How well do first-principles methods describe Cs2AgSbCl6 double perovskite (Fm-3m)?

Lattice constant a: calculated: r2SCAN meta-GGA 10.69 Å; rev-vdW-DF2 10.67 Å; RPBE 11.17 Å; DFT-LDA 10.38 Å; r²SCANh 10.7 Å; vdW-DF-cx 10.61 Å; HSE06 hybrid DFT 10.8 Å; DFT (PBE) 10.84 Å; HSEsol 10.6 Å; DFT (PBEsol) 10.57 Å; PBE0 10.79 Å; vdW-DF2 11.01 Å; vdW-DF3-opt2 10.62 Å; r²SCAN+D3 10.64 Å | measured: 10.664 Å (213 K, diffraction); 10.713 Å (powder X-ray diffraction); 10.701 Å (powder X-ray diffraction)
Volume: calculated: DFT-LDA 27.99 Å³/atom; WC 29.25 Å³/atom; optB86b-vdW 30.18 Å³/atom; HSE06 hybrid DFT 31.48 Å³/atom; DFT (PBE) 31.88 Å³/atom; r²SCANh 30.65 Å³/atom; BLYP 34.2 Å³/atom; PBE0 31.43 Å³/atom; MS2 30.78 Å³/atom; vdW-DF2 33.34 Å³/atom; PBE+D3 30.56 Å³/atom; PET-OMAD-S+D3(BJ) (machine-learned potential) 28.42 Å³/atom; DFT (PBEsol) 29.49 Å³/atom; TPSS 31.62 Å³/atom | measured: 30.32 Å³/atom (213 K, diffraction)
Highest zone-center phonon (calculated without LO-TO splitting): calculated: DFT (PBEsol) 268.8 cm⁻¹; r2SCAN meta-GGA 270.6 cm⁻¹; PET-OMAD-S (machine-learned potential) 267.5 cm⁻¹; r²SCAN+rVV10 279 cm⁻¹ | measured: 288 cm⁻¹ (powder, Raman)